Computed values

Task: estimate the AM05 result for Au2Pd6Re (No. 12).
Answer: DOS within ~0.2 eV of E_F 1.128 states/eV per atom

Q: What does r2SCAN give for Al3Fe5 (No. 229) (remark: doubtful)?
A: The volume is 12.5 Å^3/atom.

Task: estimate the r2SCAN-L result for Ta7Ru (I4/mmm).
Answer: volume 17.5 Å^3/atom

Task: estimate the PBEsol result for iron distannide (No. 140) (under +4.5% shear between [100] and [001]).
Answer: magnetization M 0.46 μB/atom

Q: What does DD-r2SCANH give for C4H12Si (Pnma) (at 2 GPa)?
A: The calculated minimum direct band gap is 9.716 eV.

Task: estimate the LDA result for InBaP (No. 194) (remark: without LO-TO splitting).
Answer: maximum zone-center phonon frequency (no LO-TO splitting) 234 1/cm

Q: What does OFR2 give for CO2-III (Cmce) (at 2 GPa)?
A: The directionally averaged hole effective mass (harmonic mean) is 2.592 m₀.

Q: What does r2SCAN give for BiCu2LaO2Te2 (No. 35)?
A: The E_f is -1.37 eV atom⁻¹.

Task: estimate the TPSS result for SnTiScN (No. 164).
Answer: DOS within ~0.2 eV of E_F 0.482 states/eV per atom

Q: What does PBEsol give for MgZn5SeTe5 (P3m1)?
A: The E_f is -0.52 eV atom⁻¹.

Task: estimate the MS1 result for Ni2FeTa (No. 123).
Answer: magnetization M 0.23 μB/atom

Q: What does r2SCAN+rVV10 give for CBr2S4 (No. 33)?
A: The E_f is -0.06 eV atom⁻¹.

Task: estimate the HSE06 result for Al4InP2As3 (No. 119).
Answer: E_f -0.59 eV atom⁻¹

Q: What does LDA (VWN) give for InNi2PdSb (No. 156)?
A: The DOS within ~0.2 eV of E_F is 0.553 states/eV per atom.

Q: What does HSE06 give for KO2Cl (No. 63)?
A: The calculated bandgap is 4.20 eV.

Task: estimate the MVS result for Sn2NbTaY2 (No. 115) (under +3% shear between [110] and [001]).
Answer: DOS within ~0.2 eV of E_F 0.929 states/eV per atom

In experiments on unstrained FeB (Pnma), the volume is 8.23 Å³/atom (300 K, diffraction).
Task: estimate the mBEEF result for iron monoboride (No. 187) ([1-100] axis strained uniaxially by +0.75%).
Answer: volume 7.9 Å^3/atom

Task: estimate the PBEsol result for Al6TiNi3Pt2 (No. 38) (ε = +2.25% along [100], all other strain components zero) (remark: doubtful: the average over energy may be far from the value at the Fermi level itself, and can even change the other way).
Answer: DOS within ~0.4 eV of E_F 0.479 states/eV per atom

Q: What does r2SCAN+D3(BJ) give for PdTe2Br6 (No. 2)?
A: The volume is 33.3 Å^3/atom.

Task: estimate the PBEsol result for Ir3Co (I4/mmm) (remark: doubtful).
Answer: magnetocrystalline anisotropy energy (positive for an easy axis) -0.453 meV atom⁻¹ and K_u -5.497 MJ/m³

Task: estimate the PBEsol result for Ag8Ni (No. 139).
Answer: volume 15.9 Å^3/atom

Q: What does HSE06 give for Mg2HgS2Se (No. 160)?
A: The theoretical density is 4.366 g/cm3, the average nearest-neighbor distance is 2.505 Å, the lattice parameter a is 4.139 Å, the length of lattice vector c is 30.18 Å and the mean distance d_avg of the 4 nearest atoms from the Mg site is 2.495 Å.

Q: What does r2SCAN give for Sc3AsS3 (No. 8)?
A: The E_f is -1.62 eV atom⁻¹.

Task: estimate the PBEsol result for Al4Ag5 (No. 2) ([001] axis strained uniaxially by -0.75%).
Answer: volume 16.1 Å^3/atom